crystal & space group & system & method & remark & result & experiment \\
\hline
trigonal Ti3CN2 & P-3m1 & - & GGA-PBE & - & density of states N(E) averaged over approximately EF ± 0.4 eV 0.377 states/eV per atom & - \\
monoclinic SrCsI2Cl & Pm & - & GGA-PBE & - & mean atomic volume 48.4 Å³/atom & - \\
HfSnO4 & Cmmm & - & GGA-PBE & - & calculated direct gap Eg,dir 2.181 eV & - \\
monoclinic Zn2Sn3MgO6 & Pm & neutral vacant oxygen site (next to 3 Sn and 1 Zn), cell size N_atoms = 24 & PBE+D3(BJ) & - & M_tot per cell 0.098 Bohr magnetons; maximum local spin moment 0.015 Bohr magnetons & - \\
low cristobalite (silica) & - & (001) face, 8.9 Å thick layer & HSE06@PBE & - & electron affinity χ 4.03 eV & SiO2 (amorphous): electron affinity 0.9 eV (300 K, approximate) \\
tetragonal LiInO & P4/mmm & at a (001) biaxial strain of -1.5%, indices referred to the ordered structure's axes & DFT-LDA & - & density of states N(E) averaged over approximately EF ± 0.4 eV 0.165 states/eV per atom & - \\
orthorhombic VS (vanadium monosulfide) & Pnma & (001) face, 11.4 Å thick layer & GGA-PBEsol & - & E_surf 1.28 J/m² & - \\
monoclinic BiSbTe4(010) slab & C2/m & 9.2 Å thick layer & GGA-PBE & doubtful: it includes the strain energy of another functional's geometry & E_surf 0.10 J/m² & - \\
tetragonal ordered TiPtGe0.5Si0.5 & P-4m2 & tantalum-on-titanium substitution (site 1 of 2), 12.5% Ta-doped, under -0.75% (001) epitaxial strain & GGA-PBEsol & - & a-axis length 4.124 Å; lattice parameter c 5.975 Å; mean distance between the dopant and its 4 nearest neighbours 2.528 Å; volumetric strain based on volume per atom 0.578 % & - \\
orthorhombic CSi2(100) slab & Imm2 & 4.8 Å thick layer & RPBE & - & electron work function 5.06 eV & - \\
trigonal WSSe & P-3m1 & 2D sheet, 2 layers thick & PBE0@PBE & - & electron affinity χ 2.77 eV & - \\
wurtzite gallium arsenide(10-10) slab & - & 10.3 Å thick layer & HSE06@PBE & - & ionisation energy 5.22 eV & GaAs (F-43m): ionisation energy 5.5 eV (photoemission threshold) \\
HfSiC2 & R3m & (11-20) surface, 9.9 Å film & GGA-PBEsol & - & mean nearest-neighbor separation 1.930 Å; height difference between the highest and lowest nuclei in the film 8.587 Å; separation of the closest pair of atoms 1.815 Å & - \\
trigonal Ge7Si5 & P3m1 & boron-on-silicon substitution (site 2 of 5), 1 of 15 replaced & GGA-PBE & - & a-axis length 3.957 Å; lattice parameter c 19.33 Å; mean distance between the dopant and its 4 nearest neighbours 2.156 Å; volumetric strain based on volume per atom -2.399 % & - \\
trigonal Sn5SiGe6 & P3m1 & neutral vacant germanium site (site 4 of 6), cell size N_atoms = 36 & HSE & doubtful: the moment doesn't fit the electron count, so bands are partly filled on this k-mesh & calculated HOMO-LUMO gap 0.000 eV; M_tot per cell 0.980 Bohr magnetons; maximum local spin moment 0.108 Bohr magnetons & - \\
Sn5Ba & - & (11-20)-oriented film, approximately 8 Å thick, with Ge on the outermost Sn sites & DFT-LDA & doubtful & density of states N(E) averaged over approximately EF ± 0.2 eV 0.781 states/eV per atom & - \\
orthorhombic Zn2MgO3 & Pmm2 & neutral vacant zinc site (site 1 of 3), 24-atom simulation cell, with respect to the elemental phases & r²SCAN & - & ΔEf 6.22 eV & - \\
4H-copper & P63/mmc & - & GGA-PBE & - & mean atomic volume 12.1 Å³/atom & Cu (Fm-3m): volume 11.83 Å³/atom (diffraction) \\
NbBi & I41md & (110) surface, 8.2 Å film & GGA-PBE & - & E_surf 0.75 J/m² & - \\
monoclinic ordered ZrSi1.25Ge0.75 & Cm & - & GGA-PBE & doubtful: it includes the strain energy of another functional's geometry & excess enthalpy over a mechanical mixture of Cmcm ZrGe2 and Cmcm ZrSi2 13.92 meV atom⁻¹ & - \\
tetragonal cesium superoxide(100) slab & - & 4.5 Å thick layer & GGA-PBE & - & mean nearest-neighbor separation 1.889 Å; height difference between the highest and lowest nuclei in the film 1.964 Å; separation of the closest pair of atoms 1.340 Å & - \\
cubic BeCo2Ti & Fm-3m & - & GGA-PBEsol & - & average Fermi velocity 3.199 10⁵ m/s & - \\
SrCd2Sb2 & P-3m1 & - & PET-OMat-S (machine-learned potential) & - & mean atomic volume 31.5 Å³/atom & volume 30.04 Å³/atom (diffraction) \\
t-hafnium oxide & - & tantalum-on-hafnium substitution, doped at 1 in 8, biaxially strained by -2% in the (001) plane & GGA-PBEsol & - & M_tot per cell 1 Bohr magnetons & - \\